{"formula": "SrAg2GeS2Se2", "sg": "P1, #1", "case": "biaxial ε∥ = -1%, (010) plane", "xc": "evGW@r2SCAN", "computed direct gap Eg,dir [eV]": 1.323}
{"formula": "CdZnSe2", "sg": "Pna21, #33", "case": "using the CdZnS2 cell parameters", "xc": "DFT-HSE06", "computed direct gap Eg,dir [eV]": 2.406, "observed": "unstrained CdZnSe2 (alloy, F-43m): band gap 2.1 eV (experimental value quoted from Adachi's 2009 compilation)"}
{"formula": "Kr", "sg": "Fm-3m", "xc": "HSE06+D3", "computed direct gap Eg,dir [eV]": 8.651, "harmonic mean of the directional hole effective masses [m0]": 2.668, "observed": "Kr (solid, Fm-3m): band gap 11.6 eV (single crystal)"}
{"formula": "Sb4TeSe3Cl4", "sg": "P3m1", "xc": "TPSSh", "computed direct gap Eg,dir [eV]": 1.639}
{"formula": "demicheleite-(Br) (BiSBr)", "sg": "Pnma", "case": "+1.2% biaxial strain in the (010) plane", "xc": "HSE06@PBE", "computed direct gap Eg,dir [eV]": 2.858, "observed": "BiSBr (Pnma): smallest direct gap 2.03 eV (film, photothermal deflection spectroscopy)"}
{"formula": "InSbF6", "sg": "C2/m, #12", "case": "-3% [100] uniaxial strain", "xc": "B3LYP", "computed direct gap Eg,dir [eV]": 5.244}
{"formula": "Li2MgCl2Br2", "sg": "Cmmm, #65", "xc": "DFT-r2SCAN", "computed direct gap Eg,dir [eV]": 5.860}
{"formula": "AgCuHgSiS4", "sg": "I-4, #82", "xc": "r2SCAN50", "computed direct gap Eg,dir [eV]": 4.194}
{"formula": "Cd2Hg3S4Se", "sg": "Imm2, #44", "case": "using the Mg2Hg3S4Se cell parameters", "xc": "DFT-HSE06", "computed direct gap Eg,dir [eV]": 0.986}
{"formula": "CsKCu2C4", "sg": "P4/mmm, #123", "case": "(001) biaxial strain, ε∥ = +1.5%, ε⊥ = 0", "xc": "HSEsol", "computed direct gap Eg,dir [eV]": 3.095}
{"formula": "CdZn2S2Se", "sg": "R3m, #160", "xc": "DFT-HSE06", "computed direct gap Eg,dir [eV]": 1.814}
{"formula": "wurtzite CdS", "sg": "P63mc", "case": "+1% uniaxial strain along [1-100]", "xc": "DFT-HSE06", "computed direct gap Eg,dir [eV]": 2.172, "harmonic mean of the directional hole effective masses [m0]": 0.498, "E(ε) − E(0) [meV/atom]": 0.336, "uniaxial stress σ (positive in tension) [GPa]": 0.527, "observed": "unstrained CdS (P63mc): band gap 2.4 eV (bulk), hole mass 0.8 m_e (300 K)"}
{"formula": "Nb3VO10", "sg": "P1, #1", "case": "biaxial ε∥ = -1.6%, (001) plane", "xc": "DFT-r2SCAN", "computed direct gap Eg,dir [eV]": 2.485}
{"formula": "Mo4SeTe7", "sg": "P3m1, #156", "case": "biaxial ε∥ = -3.6%, (0001) plane", "xc": "PBE0@PBE", "computed direct gap Eg,dir [eV]": 1.977}
{"formula": "SnSi7", "sg": "P-4m2", "xc": "GW (G0W0 from PBE)", "computed direct gap Eg,dir [eV]": 0.824}
{"formula": "NaGaAs", "sg": "C2/m, #12", "xc": "DFT-r2SCAN", "remark": "doubtful: the gap is so narrow that the bands may be crossed or inverted", "computed direct gap Eg,dir [eV]": 0.732}